According to HSE06 hybrid DFT, orthorhombic CdBe2Se3 (Cmc21) has a theoretical band gap of 3.4 eV. At the HSE06 hybrid DFT level, SrO2 (I4/mmm) shows a theoretical band gap of 4.7 eV. At the QSGW level, tetragonal AgCuGaAlTe4 (I-4) shows a theoretical band gap of 2.0 eV. According to r2SCAN meta-GGA, orthorhombic NiCu2Au5 (Pbam) has a theoretical band gap of 0.0 eV. At the r²SCAN+U level, triclinic Cs3VMo2(SO4)6 (P-1) shows a theoretical band gap of 1.8 eV. At the HSE06 hybrid DFT level, B2AsP (P3m1) shows a theoretical band gap of 1.6 eV. According to HSE06 hybrid DFT, monoclinic MgZnGaS3Cl (Pc) has a theoretical band gap of 2.6 eV. According to DD-RSH-CAM with spin-orbit coupling, monoclinic MgInAlSiO6 (P21) has a theoretical band gap of 7.1 eV. At the HSE06 hybrid DFT level, rhombohedral LiNb2O4H (R-3m) shows a theoretical band gap of 2.2 eV. According to HSE06 hybrid DFT, orthorhombic cadmium silicon phosphide (Pna21) has a theoretical band gap of 2.3 eV. Experiment gives CdSiP2 (I-42d) a band gap of 2.2 eV. According to r²SCANh, rhombohedral Zn4Be12PoSe15 (R3m) has a theoretical band gap of 3.1 eV. According to r2SCAN meta-GGA, cubic Mg24HgZn7O32 (Pm-3m) has a theoretical band gap of 2.0 eV. According to r2SCAN meta-GGA, cubic ThMgCu4 (F-43m) has a theoretical band gap of 0.0 eV. According to HSE06+D3, NaLiCdSiTe4 (I-4) has a theoretical band gap of 2.2 eV. According to r2SCAN meta-GGA, orthorhombic LaRhPdP (Cmcm) has a theoretical band gap of 0.0 eV. At the HSE06 hybrid DFT level, LiSnP (R3m) shows a theoretical band gap of 0.8 eV. At the HSE06 hybrid DFT level, SrCrN2 (P21/c) shows a theoretical band gap of 1.2 eV. At the HSE06 hybrid DFT level, cubic magnesium selenide (Pa-3) shows a theoretical band gap of 2.7 eV. In the lab, MgSe (zinc blende, F-43m) shows a band gap of 4.05 eV (300 K). At the HSE06 hybrid DFT level, BaCaZr2O6 (Pmn21) shows a theoretical band gap of 5.3 eV. According to HSE06 hybrid DFT, orthorhombic ordered Mg0.2Zn0.8O (Cmc21) has a theoretical band gap of 3.0 eV. In experiments on Mg0.2Zn0.8O (alloy, wurtzite, P63mc), the optical gap is 3.75 eV (film, 300 K, nominal composition, Mg fraction 0.1725 by EDX, Tauc plot of absorption). According to r2SCAN meta-GGA, orthorhombic RbScCr2O8 (Pnma) has a theoretical band gap of 2.9 eV. According to HSE06 hybrid DFT, tetragonal ZnBeSi2N4 (I-4) has a theoretical band gap of 4.8 eV. According to HSE06 hybrid DFT, triclinic TiSn3F12 (P-1) has a theoretical band gap of 4.1 eV. At the r2SCAN meta-GGA level, monoclinic Nb7SeS2 (C2/m) shows a theoretical band gap of 0.0 eV.